Simulation summary

We ran LDA on zinc telluride and found that its volume is 26.6 Å³ per atom. In experiments on it, the volume is 28.22 Å³/atom (diffraction).
When GaVO3 (space group R-3) is calculated with HSE06, the volume is 9.9 Å³ per atom.
We ran AM05 on ZnPdSb2 (space group P-3m1) and found that its volume is 21.0 Å³ per atom.
When LaAgTe (space group P4/nmm) (-1.5% uniaxial strain along [100]) is calculated with PET-MAD-S 1.6 (machine-learned potential), the volume is 30.0 Å³ per atom.
We ran LDA on Al8C2S7O (space group Cm) and found that its volume is 17.9 Å³ per atom.
We ran vdW-DF2 on CaAg3Zn2 (space group Cmmm) and found that its volume is 21.9 Å³ per atom.
We ran PBEsol on L10 PtCo (+1% strain applied along the [001] axis) and found that its volume is 13.0 Å³ per atom. Measurements on unstrained PtCo (P4/mmm) find a volume of 13.34 Å³/atom (diffraction).
We ran vdW-DF3-opt1 on WRu2Zn (space group Fm-3m) (at 2.5 GPa) and found that its volume is 13.8 Å³ per atom.
We ran r2SCAN-L on Ru2CaGeAs (space group I4mm) (+1% equibiaxial strain in (100)) and found that its volume is 18.5 Å³ per atom.
We ran HISS on Al2Hf (space group P6/mmm) and found that its volume is 17.4 Å³ per atom.
When LaRhP (space group I41md) is calculated with MACE-MPA-0 (machine-learned potential), the volume is 20.5 Å³ per atom.
When Co2Ca2CSi (space group C2/m) is calculated with N12, the volume is 16.4 Å³ per atom.
When In2PAs (space group P3m1) is calculated with SCAN, the volume is 26.8 Å³ per atom.
When WTa2SiC4 (space group P3m1) is calculated with r2SCAN+SOC, the volume is 12.8 Å³ per atom.
When MgAg2Sn (space group P4/mmm) is calculated with PBEsol, the volume is 18.9 Å³ per atom.
We ran PBEsol on InPtAu2 (space group I4/mmm) and found that its volume is 17.2 Å³ per atom.